DFT results

PBEsol gives Zr$_{6}$Ba$_{2}$BCl$_{17}$ (space group I4/m) (at a pressure of 1.5 GPa) a volumetric strain of -6.473 %.
PET-OMat-S (machine-learned potential) gives ordered AlP$_{0.5}$As$_{0.5}$ (space group P3m1) (+1.5% [11$\bar{2}$0] uniaxial strain) a V/N of 22.3 Å3/atom.
PBEsol gives Te$_{3}$MoO$_{12}$ (space group Im$\bar{3}$m) (remark: doubtful) an average nearest-neighbour interatomic distance of 1.888 angstrom, a lattice parameter a of 7.561 angstrom and a mean Te-site bond distance (CN = 5) of 1.892 angstrom.
PBEsol gives Al$_{2}$BiLaO$_{6}$ (space group R32) (applied [1$\bar{1}$00]–[0001] shear of +3.38%) (remark: doubtful: the cells may differ in a second way, such as a distortion that only some of them made, so their differences needn't come from the stated change) a directionally averaged hole effective mass (harmonic mean) of 1.429 m_0, a strain energy of 2.412 meV/atom and a shear stress of 3.006 GPa.
GFN1-xTB (tight binding) predicts that wurtzite boron phosphide has a V/N of 12.0 Å3/atom. Experimentally, BP (F-43m) has a volume of 11.68 Å³/atom (diffraction).
PBE gives ordered Mg$_{0.5}$Cd$_{0.5}$S (space group P3m1) a lattice parameter a of 4.118 angstrom, a c of 6.663 angstrom, a mass density of 3.409 g cm⁻³, an average nearest-neighbour interatomic distance of 2.493 angstrom, a shortest center-to-vertex distance in the S coordination polyhedron of 2.471 angstrom and a longest S–neighbour distance in the first coordination sphere of 2.561 angstrom.
r2SCAN+rVV10 predicts that 1T-tantalum diselenide ((0001)-plane biaxial strain: -3%, cell clamped out of plane) (remark: without LO-TO splitting) has an ω$_{max}$(Γ) of 280 cm-1.
PBE gives ordered Ga$_{0.25}$In$_{0.75}$N (space group Pm) ((001) biaxial strain, ε = +2%) a longest N–neighbour distance in the first coordination sphere of 2.244 angstrom and a strain along the (001) plane normal of -1.535 %.
PET-OMAD-S (machine-learned potential) gives CdBeSSe (space group P3m1) a B$_{0}$ of 63 GPa.
RPBE gives ZnLu$_{2}$S$_{4}$ (space group Fd$\bar{3}$m) (remark: doubtful: it includes the strain energy of another functional's geometry) a ΔE$_{f}$ of -1.57 eV/atom.
PBE predicts that TiZrBa$_{2}$O$_{6}$ (space group P4/mmm) has a theoretical bandgap of 2.18 eV. Measurements on TiZrBa2O6 (alloy, Pm-3m) find a band gap of 3.3 eV (diffuse reflectance).
PBE gives Al$_{2}$Ta$_{5}$C$_{3}$ (space group R$\bar{3}$m) ((0001) biaxial strain, ε = +2%) a theoretical bandgap of 0.00 eV.
PBEsol gives Ba2PdWO6 (space group Fm-3m) a V/N of 13.7 Å3/atom.
MACE-MPA-0+D3(BJ) (machine-learned potential) predicts that ordered InSe$_{0.5}$S$_{0.5}$ (space group P3m1) has a ΔE$_{f}$ of -0.55 eV/atom.
MEAM (force field) predicts that Ni$_{3}$Fe$_{2}$Mn (space group P2/m) ((001) biaxial strain, ε = +3%) has a strain energy of 17.49 meV/atom and an avg. in-plane stress (+ = tension) of 7.580 GPa.
r²SCAN gives PbCdS2 (space group P3m1) (at 3 GPa) a volumetric strain of -6.130 %.
PBE gives NbHfC$_{2}$ (space group P4/mmm) ((100) biaxial strain, ε = +0.8%) a V/N of 12.0 Å3/atom.
PBE gives ordered Hf$_{0.5}$Ti$_{0.5}$N (space group P$\bar{6}$m2) a N(E) within ~0.2 eV of E$_{F}$ of 0.600 states/eV per atom, a spin polarisation in the vicinity of the Fermi level of 17.29 % and a max. atomic spin moment m$_{s}$ of 0.361 Bohr magnetons.
r²SCAN gives RhIrO4 (space group Pmn21) a N(E) within ~0.4 eV of E$_{F}$ of 0.496 states/eV per atom.
PBE+D3 predicts that BiRb$_{6}$As (space group P4/mmm) (at a pressure of 3 GPa) has a directionally averaged hole effective mass (harmonic mean) of 0.813 m_0.
PBEsol predicts that AuBiAsCl (space group R3m) has a theoretical bandgap of 0.00 eV.
MACE-MPA-0 (machine-learned potential) gives Ni$_{2}$Co$_{3}$Si$_{10}$ (space group R$\bar{3}$m) ((11$\bar{2}$0)-plane biaxial strain: -2.4%, cell clamped out of plane) a strain energy of 22.09 meV/atom and an avg. in-plane stress (+ = tension) of -11.98 GPa.
PET-OMat-S (machine-learned potential) predicts that AlIn$_{2}$SbAs$_{2}$ (space group Imm2) has a shear modulus (VRH average) of 26.22 GPa, a Young's modulus E in the Hill approximation of 66.69 GPa, a Poisson's ratio (Voigt–Reuss–Hill average) of 0.272, an empirical-model Hv of 3.959 GPa, an aggregate compressional wave velocity V$_{P}$ of 4.117 km/s and a polycrystalline shear wave velocity of 2.305 km/s.
PET-OMat-S (machine-learned potential) predicts that Ni$_{3}$Co$_{3}$Fe$_{2}$ (space group Pmmm) has a ΔE$_{f}$ of -0.05 eV/atom.